Computed values

According to DFT (PBE), KCuP [P-6m2, hexagonal] has a heat of formation of -0.26 eV atom⁻¹.
At the r²SCAN+rVV10 level, Ge3Si2O9 [C2, monoclinic] shows a heat of formation of -2.20 eV atom⁻¹.
According to r2SCAN meta-GGA, Rb2Al2As2O7 [P-3m1, trigonal] has a heat of formation of -2.32 eV atom⁻¹.
At the r2SCAN meta-GGA level, Ba2LaGaO5 [Ima2, orthorhombic] shows a heat of formation of -2.96 eV atom⁻¹.
At the r²SCAN+rVV10 level, Ag2BaS2 [P-3m1] shows a heat of formation of -1.05 eV atom⁻¹.
At the r2SCAN meta-GGA level, LiBaAuBiP [P4/nmm, tetragonal] shows a heat of formation of -0.79 eV atom⁻¹.
At the DFT (PBEsol) level, fluorite-type vanadium dihydride shows a heat of formation of -0.31 eV atom⁻¹.
According to r²SCAN+D4, CdSb2S4 [C2/m] has a heat of formation of -0.43 eV atom⁻¹.
According to r2SCAN meta-GGA, BaTiO2S [P4mm, tetragonal] has a heat of formation of -2.77 eV atom⁻¹.
According to r²SCAN+D4, AlGeTe [R-3m, rhombohedral] has a heat of formation of -0.33 eV atom⁻¹.
According to r2SCAN meta-GGA, Zr3Cd [Pm-3m] has a heat of formation of -0.08 eV atom⁻¹.
At the r2SCAN meta-GGA level, HfAu4 [I4/m, tetragonal] shows a heat of formation of -0.42 eV atom⁻¹.
At the r2SCAN meta-GGA level, YPt2B [P6222, hexagonal] shows a heat of formation of -1.10 eV atom⁻¹.
At the r²SCAN+rVV10 level, Y2MgCBr4 [P-3m1, trigonal] shows a heat of formation of -1.61 eV atom⁻¹.
According to r2SCAN meta-GGA, Mg2Si (magnesium silicide) [Fm-3m, cubic] has a heat of formation of -0.20 eV atom⁻¹. Experiment gives it a formation enthalpy of -67 kJ/mol.
At the HSE06 hybrid DFT level, KMgP [P63/mmc, hexagonal] shows a heat of formation of -0.59 eV atom⁻¹.
At the r2SCAN meta-GGA level, Ti3P2H2 [R-3m, rhombohedral] shows a heat of formation of -0.93 eV atom⁻¹.
According to r2SCAN meta-GGA, gamma-TiCu [P4/nmm] has a heat of formation of -0.14 eV atom⁻¹. In experiments on it, the formation enthalpy is -22.25 kJ/mol (calorimetry).
According to r²SCAN+D4, NbNS [Pmmn, orthorhombic] has a heat of formation of -1.07 eV atom⁻¹.
According to r²SCAN+rVV10, Ca2Zn2I [P63/mmc, hexagonal] has a heat of formation of -0.76 eV atom⁻¹.
According to r²SCAN+rVV10, RbYI3 [P63/m] has a heat of formation of -1.53 eV atom⁻¹.
According to r2SCAN meta-GGA, Ba8Ti3SiS16 [Cm] has a heat of formation of -2.07 eV atom⁻¹.
At the r2SCAN meta-GGA level, Os2TiGe [Fm-3m, cubic] shows a heat of formation of -0.43 eV atom⁻¹.
At the r²SCAN+rVV10 level, TlI (thallium iodide) [P63/mmc, hexagonal] shows a heat of formation of -0.59 eV atom⁻¹. When TlI (Cmcm) is measured, the formation enthalpy is -123.8 kJ/mol (298 K).
According to r2SCAN meta-GGA, ThBiAs [P4/nmm, tetragonal] has a heat of formation of -1.02 eV atom⁻¹.
According to r2SCAN meta-GGA, Ba7(CN2)3F8 [C2/m] has a heat of formation of -2.55 eV atom⁻¹.
According to HSE06 hybrid DFT, KLi2As [Pmmn, orthorhombic] has a heat of formation of -0.67 eV atom⁻¹.
According to r²SCAN+rVV10, Tl3SeCl [P3m1, trigonal] has a heat of formation of -0.63 eV atom⁻¹.
According to r²SCAN+U, hexagonal cuprous ferrite has a heat of formation of -1.26 eV atom⁻¹. Experiment gives CuFeO2 (R-3m) a formation enthalpy of -127.3 kcal/mol, or -1.38 eV/atom (single crystal, 298 K).
At the r2SCAN meta-GGA level, ZnMoO4·H2O [P-1] shows a heat of formation of -1.67 eV atom⁻¹.
At the rev-vdW-DF2 level, PbIBr (lead bromide iodide) [Aem2, orthorhombic] shows a heat of formation of -0.73 eV atom⁻¹.
At the r²SCAN+rVV10 level, AgSrO2 [P4/mmm] shows a heat of formation of -1.72 eV atom⁻¹.